Calculated properties

CrThSbO6 [P-31c] by r2SCAN+U → site magnetic moment (max.) 2.44 μ_B, volume magnetization μ_0M 0.00 T, ferromagnetic stabilization energy relative to the lowest competing magnetic order -3 meV per magnetic atom
rhombohedral Sb [R-3m], no spin by r2SCAN+rVV10 → atomic volume 31 Å³/atom; vs experiment: Sb (R-3m): volume = 30.14 Å³/atom (diffraction)
Ag3BiSe3 [R3c] by HSE → calculated bandgap energy 1.1 eV
orthorhombic yttrium trifluoride, Ag(i) by the study of a defect (r2SCAN, against HSE06's band edges) → E_form (mid-gap Fermi level, growth conditions favoring the defect) 4.48 eV, interstitial formation energy at mid-gap (elemental reference) 4.48 eV